{"compound": "TiMo3", "space_group": "Fm-3m", "method": "PBEsol+DMFT", "largest persistent d-electron local moment in the paramagnet [μB]": 0.080, "largest instantaneous d-shell moment m_inst [μB]": 1.768, "quasi-particle mass in units of the bare band mass": 1.115}
{"compound": "FePt", "space_group": "P4/mmm", "system": "on the lattice of TaPt", "method": "HSE06", "net magnetization [Bohr magnetons per atom]": 1.85, "experiment": "unstrained FePt (P4/mmm): net moment 1.7 μB/atom"}
{"compound": "Ta2MoSe4Te2", "space_group": "P3m1", "method": "r2SCAN+rVV10", "remark": "without LO-TO splitting", "highest phonon wavenumber at q = 0 (without LO–TO splitting) [cm⁻¹]": 294}
{"compound": "InGa6P7", "space_group": "R3m", "system": "-2% biaxial strain in the (0001) plane", "method": "GFN1-xTB (tight binding)", "energy difference ΔE with respect to the unstrained lattice [meV per atom]": 8.864, "average in-plane normal stress (+ tensile, − compressive) [GPa]": -3.213}
{"compound": "tetragonal Ca2TeH2", "space_group": "I4/mmm", "method": "PBEsol0", "calculated electronic band gap [eV]": 2.46}
{"compound": "monoclinic CaHfGeO5", "space_group": "C2/c", "system": "biaxial ε∥ = +1%, (001) plane", "method": "r2SCAN", "remark": "without LO-TO splitting", "highest phonon wavenumber at q = 0 (without LO–TO splitting) [cm⁻¹]": 864}
{"compound": "orthorhombic AgPdIn2Bi2", "space_group": "F222", "method": "PBEsol", "atomic volume [Å3/atom]": 22.9}
{"compound": "monoclinic Ba2SnPbO6", "space_group": "C2/m", "method": "r2SCAN", "B0 [GPa]": 135}
{"compound": "trigonal Sn6STe5", "space_group": "P-3m1", "system": "P = 1 GPa", "method": "PET-OMat-S (machine-learned potential)", "remark": "without LO-TO splitting", "highest phonon wavenumber at q = 0 (without LO–TO splitting) [cm⁻¹]": 186}
{"compound": "tetragonal PrIrSi", "space_group": "P4/nmm", "method": "PBEsol", "theoretical density [g cm⁻³]": 10.39, "average nearest-neighbour interatomic distance [Å]": 2.638, "lattice parameter a [Å]": 4.052, "length of lattice vector c [Å]": 7.033, "avg. NN distance at the Ir site (4 neighbors) [Å]": 2.441}
{"compound": "cubic MgHf2Ir", "space_group": "Fm-3m", "method": "PBEsol", "remark": "without LO-TO splitting", "highest phonon wavenumber at q = 0 (without LO–TO splitting) [cm⁻¹]": 298}
{"compound": "monoclinic AgCuGa2Se2Te2", "space_group": "C2", "method": "MS2", "remark": "doubtful: it includes the strain energy of another functional's geometry", "E_f [eV per atom]": -0.30}